Calculations on Co$_2$Fe$_3$MnNi$_2$ [Fmmm] with GGA-PBE yield an E$_{form}$ of 0.00 eV per atom.
Calculations on Al$_2$AsP [R3m] with PBE+D4 yield an E$_{form}$ of -0.52 eV per atom.
Calculations on Ge$_4$Ni$_3$Ru$_5$ [Pmm2] with r²SCAN (remark: doubtful: it includes the strain energy of another functional's geometry) yield an E$_{form}$ of -0.04 eV per atom.
Calculations on BaO$_6$SnSrTi [Pmmm] with GGA-PBEsol yield an E$_{form}$ of -2.77 eV per atom.
Calculations on B$_2$FeMn [P2$_1$/m] with LAK (remark: doubtful: it includes the strain energy of another functional's geometry) yield an E$_{form}$ of -0.16 eV per atom.
Calculations on N$_2$TiZr [P$\bar{6}$m2] with GGA-PBE yield an E$_{form}$ of -1.66 eV per atom.
With GGA-PBEsol, we obtain for a sheet of HfZrSe4 an E$_{form}$ of -1.32 eV per atom.
With PET-OMat-S (machine-learned potential), we obtain for CuEuP [P6$_3$/mmc] an E$_{form}$ of -0.92 eV per atom.
Calculations on body-centered tetragonal OZn with DFT-LDA yield an E$_{form}$ of -1.61 eV per atom. Measurements on OZn (zincite, P63mc) find a formation enthalpy of -348.3 kJ/mol (298 K).
With DFT-LDA, we obtain for Sc2GaY3N6 [Cm] (remark: doubtful: it includes the strain energy of another functional's geometry) an E$_{form}$ of -1.77 eV per atom.
With GGA-PBEsol, we obtain for GaGeY [P$\bar{6}$2m] an E$_{form}$ of -0.59 eV per atom.
With GGA-PBEsol, we obtain for Al$_3$As$_2$In$_2$Sb$_3$ [Cm] an E$_{form}$ of -0.17 eV per atom.
Calculations on beta-Mo$_2$N with PBE+rVV10L (remark: doubtful: it includes the strain energy of another functional's geometry) yield an E$_{form}$ of -0.35 eV per atom. In experiments on Mo2N (I41/amd), the formation enthalpy is -81.89 kJ/mol (powder, 298 K, combustion calorimetry).
With GGA-PBEsol, we obtain for AgAu$_2$ [P6$_3$/mmc] an E$_{form}$ of 0.03 eV per atom.
With GGA-PBE, we obtain for Ge$_7$Ni$_{16}$Ta$_6$ [Fm$\bar{3}$m] an E$_{form}$ of -0.37 eV per atom.
With PW91, we obtain for HfO$_4$Zr [I4$_1$/a] (remark: doubtful: it includes the strain energy of another functional's geometry) an E$_{form}$ of -3.57 eV per atom.